{"formula": "NbHf2Pb3O9", "sg": "P4/mmm", "xc": "SevenNet-l3i5 (machine-learned potential)", "volume [Å³ per atom]": 14.2}
{"formula": "Li4SrCTe", "sg": "R3m", "case": "at 6 GPa", "xc": "PET-OMat-S (machine-learned potential)", "volume [Å³ per atom]": 15.7}
{"formula": "SnCSi6", "sg": "P-42m", "case": "-1.5% biaxial strain in the (001) plane", "xc": "GFN1-xTB (tight binding)", "volume [Å³ per atom]": 19.5}
{"formula": "α-Al2O3", "sg": "R-3c", "case": "at 2 GPa", "xc": "SevenNet-l3i5 (machine-learned potential)", "volume [Å³ per atom]": 8.7, "experiment": "Al2O3 (R-3c) at ambient pressure: volume = 8.47 Å³/atom (diffraction)"}
{"formula": "ordered PbZr0.5Hf0.5O3", "sg": "P4mm", "xc": "MACE-MPA-0 (machine-learned potential)", "volume [Å³ per atom]": 14.9}
{"formula": "half-Heusler MgAuSn", "sg": "F-43m", "case": "at 6 GPa", "xc": "PET-MAD-S 1.6 (machine-learned potential)", "volume [Å³ per atom]": 20.7, "experiment": "MgAuSn (F-43m) at ambient pressure: volume = 21.95 Å³/atom (diffraction)"}
{"formula": "Cr3Si", "sg": "Fm-3m", "xc": "r2SCAN meta-GGA", "remark": "doubtful", "volume [Å³ per atom]": 12.1, "experiment": "Cr3Si (Pm-3n): volume = 11.81 Å³/atom (diffraction)"}
{"formula": "Ni2Na4O5", "sg": "Fddd", "xc": "PBE+U", "volume [Å³ per atom]": 11.9}
{"formula": "La3Si2N3O4", "sg": "Immm", "xc": "DFT (PBE)", "volume [Å³ per atom]": 12.1}
{"formula": "Ruddlesden-Popper TiSr2O4", "xc": "DFT (PBE)", "volume [Å³ per atom]": 13.9, "experiment": "volume = 13.58 Å³/atom (diffraction)"}
{"formula": "ZrN", "sg": "P-6m2", "xc": "DFT (PBEsol)", "volume [Å³ per atom]": 12.1, "experiment": "ZrN (Fm-3m): volume = 11.99 Å³/atom (diffraction)"}
{"formula": "rock-salt SrTe", "sg": "Fm-3m", "case": "+3% biaxial strain in the (001) plane", "xc": "DFT (PBE)", "volume [Å³ per atom]": 39.9}
{"formula": "AgInSTe", "sg": "C2", "case": "I212121 order", "xc": "DFT (PBE)", "volume [Å³ per atom]": 29.8}
{"formula": "GaPdLi2", "sg": "F-43m", "xc": "DFT (PBE)", "volume [Å³ per atom]": 14.2}
{"formula": "ordered In0.75Ga0.25As", "sg": "Cm", "xc": "optB86b-vdW", "volume [Å³ per atom]": 27.5}
{"formula": "NiPt5Co2Si8", "sg": "Cm", "case": "+2% uniaxial strain along [100]", "xc": "DFT (PBEsol)", "volume [Å³ per atom]": 13.7}